DFT results

Formula; Symmetry; Case; expt.; Method; Remark; Result
ZnGeN2; R3m; -; ZnGeN2 (Pna21): highest zone-centre phonon = 785.9 cm⁻¹ (single crystal, polarized micro-Raman); PBE+D3(BJ); without LO-TO splitting; ω_max(Γ) 760 cm⁻¹
InGaAl2N4; I-4; under an applied pressure of 2.5 GPa; -; PET-OMAD-S (machine-learned potential); -; cell volume per atom 11.7 Å³/atom